Computed values

formula, space group, case, method, remark, result, measured
Hf2SnSe5Te, Cm, "sheet, 2 layers", rVV10, -, cleavage energy E_cl 0.4 J m-2, -
Hf3Zr2C5, No. 139, -, SevenNet-0 (machine-learned potential), -, lowest zone-centre optic mode frequency (negative when imaginary) 78.50 cm^-1, -
(1 0 0)-oriented Mg2Zn2Al surface, No. 127, 13.2 Å slab, HSEsol, -, electron work function 3.8 eV, -
(1 1 0)-oriented Cs2Pd3S4 surface, No. 69, 8.1 Å slab, HISS, doubtful: it includes the strain energy of another functional's geometry, surface energy γ 1.0 J m-2, -
(1 0 0)-oriented CoCu4Al5 surface, No. 12, 5.0 Å slab, HSE06, -, mean density of states in a window of roughly ±0.2 eV centred on E_F 0.392 states/eV per atom, -
Sn3Ge13, No. 8, "In_Sn center (site 1 of 3), site fraction 1/6", PBEsol, -, substitution energy E_sub 0.4 eV, -
FrNa2P, No. 59, -, PBEsol, -, lattice parameter along the a axis 4.957 Å; lattice parameter b 6.878 Å; c 7.438 Å; crystal density 3.928 g/cm^3; mean NN distance 3.131 Å; average distance d_avg from Na to the 6 nearest atoms 2.957 Å, -
(1 1 0)-oriented In2HfCl2Br4 surface, No. 12, 11.7 Å slab, HLE17, -, calculated bandgap 2.8 eV, -
ScGeSb3Te7, No. 156, "Bi_Te center (site 6 of 7), site fraction 1/28", r²SCAN+rVV10, -, substitution energy E_sub 1.0 eV, -
CdZn4S4Se, I-4m2, "(100) surface, 7.8 Å film", HSE06, -, ionisation energy 6.5 eV, -
(0 0 1)-oriented InAl8 surface, No. 139, 4.0 Å slab, r2SCAN, doubtful, mean density of states in a window of roughly ±0.2 eV centred on E_F 0.466 states/eV per atom, -
Sn3Si5C6Ge2, No. 1, "P_C center (site 4 of 6), site fraction 1/12", PBEsol, "doubtful: the cells may differ in a second way, such as a distortion that only some of them made, so their differences needn't come from the stated change", lattice parameter along the a axis 3.320 Å; lattice parameter b 6.521 Å; c 11.76 Å; ΔV_atom/V_atom 4.846 %, -
Al5BN3As3, P3m1, "Si substituting for As (site 3 of 3), 1 in 12", optB88-vdW, doubtful: it includes the strain energy of another functional's geometry, substitution energy E_sub 0.8 eV, -
Ga3BP4, No. 25, -, PET-OMAD-S (machine-learned potential), -, volume per atom 18 Å3/atom, -
BiBO3, P21/c, "As substituting for Bi, 1 in 8", PBEsol, -, substitution energy E_sub 0.8 eV, -
MgB2, -, "slab cut parallel to the (10-11) plane, ≈11 Å thick, Mg → Sc substitution at the outermost Mg sites", MS1, -, electron work function 3.6 eV, -
(1 0 0)-oriented HfNi7As2 surface, No. 139, 7.4 Å slab, r²SCAN+SOC, -, electron work function 4.5 eV, -
Nb3V2C2N3, P3m1, "neutral Nb vacancy (site 3 of 3), 40-atom cell", r2SCAN, -, mean density of states in a window of roughly ±0.4 eV centred on E_F 0.432 states/eV per atom, -
Mg2YPd5, No. 139, -, r²SCAN+SOC, -, mean density of states in a window of roughly ±0.4 eV centred on E_F 0.316 states/eV per atom, -
MgMnGe, -, "slab cut parallel to the (100) plane, ≈8 Å thick, Mg → Ga substitution at the outermost Mg sites", r2SCAN, -, calculated bandgap 0.0 eV, -
16H polytype of CdI2, No. 186, -, HLE16, -, calculated minimum direct energy gap 3.355 eV, "CdI2 (4-layer polytype, P-3m1): smallest direct gap = 3.6 eV (film, 150 nm, 295 K, optical absorption)"
HgZn2S2Se, No. 156, "Au_Hg center, site fraction 1/4", PBEsol+D3(BJ), -, calculated energy gap between occupied and unoccupied states 0.000 eV, -
YB6, No. 221, "Ba_Y center, site fraction 1/4", r2SCAN, -, mean density of states in a window of roughly ±0.4 eV centred on E_F 0.112 states/eV per atom, -
Ga3AlSe4, P3m1, -, rVV10, -, polycrystalline shear modulus in the Voigt-Reuss-Hill approximation 17.42 GPa; polycrystalline Young's modulus (Hill) 44.09 GPa; elastic constant C11 87.21 GPa; elastic constant C12 24.32 GPa, -